Computed values

Q: What does BEEF-vdW give for LaSc₂InN (lanthanum scandium indium nitride) (P4/mmm)?
A: The volume per atom is 21.5 A^3/atom.

Task: estimate the r2SCAN result for ZrTa₂C (zirconium tantalum carbide) (Cmmm) (+2% isotropic strain within the (001) plane).
Answer: volume per atom 16.8 A^3/atom

When unstrained K2AgSb (C2221) is measured, the volume is 33.97 Å³/atom (diffraction).
Q: What does LDA give for K₂AgSb (potassium silver antimonide) (Cmcm) (under uniaxial strain of -0.75% in the [100] direction)?
A: The volume per atom is 31.1 A^3/atom.

Q: What does MACE-MPA-0 (machine-learned potential) give for Pb₃SnS₄ (lead tin sulfide) (P4/mmm)?
A: The volume per atom is 26.7 A^3/atom.

Q: What does HSE06+D3 give for LaHCl2 (R3m)?
A: The volume per atom is 23.2 A^3/atom.

Q: What does HISS give for WPtRh (P4/nmm)?
A: The volume per atom is 14.7 A^3/atom.

Task: estimate the rVV10 result for Sn₂TaSe₄Te₂ (C2/m) (-0.5% isotropic strain within the (001) plane).
Answer: volume per atom 28.2 A^3/atom

Q: What does GFN1-xTB (tight binding) give for Ga₃AlPAs₃ (Pmm2) (under uniaxial strain of -1.5% in the [010] direction)?
A: The volume per atom is 22.9 A^3/atom.

Q: What does SevenNet-0 (machine-learned potential) give for Y3Zn2Ga (C2/m)?
A: The volume per atom is 23.0 A^3/atom.

Q: What does PBEsol give for intermetallic WRu₂Cu (Pmmm)?
A: The volume per atom is 13.5 A^3/atom.

Task: estimate the PBEsol result for TaTiW8 (P-1).
Answer: volume per atom 15.8 A^3/atom

In experiments on TlPF6 (Pa-3), the volume is 15.64 Å³/atom (diffraction).
Q: What does PET-MAD-S 1.6 (machine-learned potential) give for TlPF₆ (R3̄m)?
A: The volume per atom is 14.8 A^3/atom.

Q: What does HSE06 give for SrCoRuGe₂ (strontium cobalt ruthenium germanide) (I4̄m2)?
A: The volume per atom is 18.3 A^3/atom.

Q: What does PBEsol give for Zr₂AuAs₄ (zirconium gold arsenide) (P4̄m2)?
A: The volume per atom is 19.0 A^3/atom.

Q: What does PBEsol give for Na₃MnH₆ (sodium manganese hydride) (R3̄) (-2.4% isotropic strain within the (112̄0) plane)?
A: The volume per atom is 10.2 A^3/atom.

Q: What does PBEsol give for Ti₄ZnInO₂ (titanium zinc indium oxide) (P6̄m2) (+1.2% isotropic strain within the (101̄0) plane)?
A: The volume per atom is 13.5 A^3/atom.